ScB₂N₃ (space group Fmm2, orthorhombic); rVV10; mean atomic volume 10.2 Å³/atom
beta-indium(II) selenide (space group P6₃/mmc, hexagonal); r2SCAN+rVV10; directional harmonic mean hole mass ⟨1/mh*⟩⁻¹ 0.221 m_0; G_Hill 15.12 GPa; VRH-averaged elastic modulus E 38.42 GPa; C11 70.06 GPa; C12 23.69 GPa; vs observed: InSe (3-layer polytype, R3m): hole mass = 0.73 m_e (in the basal plane, photoluminescence of acceptor levels)
NaScO₂ (sodium scandium oxide) (space group I4₁/amd, tetragonal); DFT-PBEsol; lattice parameter a 4.387 Å; c 9.348 Å; ρ_calc 3.690 g cm⁻³; average nearest-neighbor distance 2.115 Å; smallest first-neighbour distance of oxygen 2.084 Å; maximum distance from O to its first-shell neighbors 2.208 Å
Cu2CdSnTe4 (space group I-42m); PBE+D3(BJ); calculated band gap Eg 0.00 eV
In3GaP4 (space group P-43m), -2.4% biaxial strain in the (111) plane; DFT-PBE; lattice parameter a 5.777 Å; ρ_calc 4.638 g cm⁻³; average nearest-neighbor distance 2.443 Å; smallest first-neighbour distance of indium 2.533 Å; maximum distance from In to its first-shell neighbors 2.561 Å; lattice strain perpendicular to the (111) planes 1.319 %
Cs₂AgScF₆ (cesium silver scandium fluoride) (space group Fm-3m, cubic), in the Cs₂AgGaF₆ lattice; DFT-PBE; G_Hill 17.58 GPa; VRH-averaged elastic modulus E 47.74 GPa; C11 84.38 GPa; C12 41.70 GPa; C44 15.44 GPa
Sn₂SiGe₃ (space group P3m1, trigonal), -0.75% isotropic strain within the (0001) plane; PET-OMAD-S (machine-learned potential); mean atomic volume 25.7 Å³/atom
intermetallic W₂Mo (space group P-3m1, trigonal), +0.75% isotropic strain within the (0001) plane; DFT-PBEsol; lattice strain perpendicular to the (0001) planes -0.613 %
CuZnSn₂O₆ (copper zinc tin oxide) (space group R3, rhombohedral); DFT-PBE; ρ_calc 6.496 g cm⁻³; average nearest-neighbor distance 2.061 Å; lattice parameter a 5.365 Å; c 14.22 Å; average distance from the Cu site to its 6 nearest neighbors 2.158 Å
W₂GeSiO₈ (space group Cmmm, orthorhombic); DFT-PBEsol; ρ_calc 8.360 g cm⁻³; average nearest-neighbor distance 1.847 Å; lattice parameter a 6.415 Å; lattice parameter b 6.624 Å; c 5.575 Å; average distance from the W site to its 6 nearest neighbors 2.022 Å
CrFeNi₂P₂ (chromium iron nickel phosphide) (space group P-62m, hexagonal), +3% equibiaxial strain in (0001), other strain components zero; PET-OMat-S (machine-learned potential); ΔE vs. the undeformed cell 23.50 meV/atom; avg. in-plane stress (+ = tension) 9.857 GPa
InSbSe₃ (space group R3m, rhombohedral), +1.5% isotropic strain within the (0001) plane; HSEsol; calculated smallest direct gap 0.884 eV; vs observed: unstrained InSbSe3 (Pnma): band gap = 0.92 eV (optical measurement)
La₂GaInO₆ (lanthanum gallium indium oxide) (space group P4/mmm, tetragonal); MACE-MPA-0 (machine-learned potential); lowest optical phonon frequency at Γ (imaginary shown as negative) -156.6 cm^-1
ordered Ge₀.₅Si₀.₅O₂ (space group C222₁, orthorhombic); LAK (remark: doubtful: it includes the strain energy of another functional's geometry); E_form -2.40 eV atom⁻¹
half-Heusler LuAuSn; optB88-vdW; mean atomic volume 24.6 Å³/atom; vs observed: volume = 23.58 Å³/atom (diffraction)
Zr₂TiGeO₈ (space group Cm, monoclinic); DFT-PBEsol; average electron effective mass 1.63 m_0